r2SCAN predicts that Cs3TaSeTe3 [R3m] (remark: without LO-TO splitting) has a highest zone-center phonon frequency of 284 cm-1. HSE06+D3 gives C2HgN2O2 [Cmce] (at 4.5 GPa) a longest distance from Hg to its first shell of neighbours of 2.022 Å and a change in volume of -17.91 %. LDA gives RuInSe4 [P21/c] a density of states within about 0.4 eV of the Fermi level of 0.425 states/eV per atom. HSE06+D3(BJ) gives TiPt2S5Se [Cm] (ε_[100] = +1.5%, uniaxial) a computed smallest direct gap of 1.429 eV. rVV10 predicts that CH2ClI [Pna21] (external pressure of 4 GPa) has a volume of 15.8 Å³/atom. In experiments on CH2ClI (Pna21) at ambient pressure, the volume is 20.71 Å³/atom (180 K, diffraction). HSE06 predicts that Cs3Na3Bi2 [P3m1] has a volume of 46.3 Å³/atom. WC predicts that C12H30I4N2 [C2/m] (remark: doubtful: it relaxed to a cell whose proportions differ from the given one's by over 8%) has a computed smallest direct gap of 1.965 eV. r2SCAN predicts that NiMo2Si2 [C2/m] (ε_[001] = +2%, uniaxial) has a volume of 13.3 Å³/atom.